Computed values

Mg3P2 (P-3m1) was studied in LDA (VWN), where its orientationally averaged effective hole mass (harmonic average) equals 0.289 m0. Within GGA-PBE, Pb2SiGe3 (Cm) is found to have a bulk modulus B_0 of 44 GPa. Within GGA-PBEsol, HfZr3Ti2N6 (P-3m1) is found to have a calculated electronic band gap of 0.0 eV. Within SevenNet-l3i5+D3(BJ) (machine-learned potential), MoSSe (P-6m2) (+1% uniaxial strain along [0001], other dimensions held) (remark: without LO-TO splitting) is found to have a top zone-centre optical mode of 462 cm⁻¹. Measurements on MoSSe (Janus 2H-type monolayer, P3m1) find a highest zone-centre phonon of 444 cm⁻¹ (monolayer, 10 K, Raman). Na3HI2 (P4/mmm) was studied in PBE+D3(BJ), where its C44 equals -3.33 GPa. Within PBE+D3, Al5P2As3 (R3m) is found to have a frequency of the lowest Γ-point optical mode (negative values denote imaginary frequencies) of 55.18 cm⁻¹. Within GGA-PBE, cubic perovskite PbMoO3 (Pm-3m) (at 2 GPa) (remark: without LO-TO splitting) is found to have a top zone-centre optical mode of 562 cm⁻¹. Within PET-OMat-S (machine-learned potential), NiPt2Rh (P3m1) is found to have a bulk modulus B_0 of 222 GPa. Within r2SCAN+rVV10, SnAs (R3m) (on the lattice of BiAs) is found to have a N(E) within ~0.2 eV of E_F of 0.476 states/eV per atom and an average electron speed at the Fermi level of 9.113 10⁵ m/s. ZnCdMg2O4 (P3m1) was studied in GGA-PBEsol, where its mean atomic volume equals 13 Å3/atom. Cr2Co2MnO8 (C2/m) was studied in r²SCAN, where its magnetic moment per atom equals 0.1 μB/atom. As2Pd (I4/mmm) was studied in vdW-DF-C09 (remark: without LO-TO splitting), where its top zone-centre optical mode equals 160 cm⁻¹. Within r2SCAN+rVV10, Ge4SSe3 (P-1) is found to have an E_form of -0.2 eV per atom. Cs2SrV4O12 (P4/mmm) (+3% uniaxial strain along [001], other dimensions held) was studied in r²SCAN, where its average nearest-neighbor distance equals 1.905 Å, its minimum first-shell coordination distance d_min of Sr equals 2.658 Å and its d_max from Sr to its first coordination shell equals 2.658 Å. Within GGA-PBE, Gd2MnAlO6 (R-3) (at 4 GPa) is found to have a mean atomic volume of 11 Å3/atom. Ti3Hf4N7 (C2/m) (+1% uniaxial strain along [010]) was studied in r²SCAN, where its d_max from Ti to its first coordination shell equals 2.280 Å and its mean lateral strain ε_lat equals -0.250 %. Within GGA-PBE, ZrHfO4 (Pc) (+1% biaxial strain in the (100) plane) is found to have an orientationally averaged effective hole mass (harmonic average) of 2.041 m0, a total energy per atom referenced to zero strain of 2.275 meV per atom and a mean in-plane stress (negative in compression) of 3.368 GPa. GaInAs2 (Cm) (Cm order with 61% unlike pairs) was studied in LDA, where its calculated electronic band gap equals 0.0 eV. In experiments on Ga0.5In0.5As (alloy, F-43m), the band gap is 0.72 eV (polycrystal, 300 K, direct, n = 5e16 to 2.5e18 cm-3, photoconductivity). Within HSE03, Mn2SSe (P-6m2) (+2% uniaxial strain along [1-100]) is found to have a magnetic moment per atom of 0.0 μB/atom. Within PET-OMAD-S (machine-learned potential), SnTe (Pm-3m) is found to have a bulk modulus B_0 of 48 GPa. In the lab, SnTe (cubic, Fm-3m) shows a bulk modulus of 43.3 GPa (single crystal, 250 K, from single-crystal elastic constants). cotunnite-type CaH2 (Pnma) was studied in HSE, where its calculated electronic band gap equals 4.1 eV. AlB3N3Sb (Pmm2) was studied in r2SCAN+D3(BJ) (remark: doubtful), where its N(E) within ~0.2 eV of E_F equals 0.170 states/eV per atom. Within PET-OMat-S+D3(BJ) (machine-learned potential), KCoO2 (Cmme) (+2% biaxial strain in the (001) plane) is found to have a mean atomic volume of 15 Å3/atom. In experiments on unstrained KCoO2 (P4/nmm), the volume is 14.36 Å³/atom (diffraction). Within GGA-PBE, VNbP2 (Imm2) (-4.5% biaxial strain in the (001) plane) is found to have a N(E) within ~0.2 eV of E_F of 0.315 states/eV per atom, an average electron speed at the Fermi level of 2.692 10⁵ m/s, a total energy per atom referenced to zero strain of 67.18 meV per atom and a mean in-plane stress (negative in compression) of -16.24 GPa.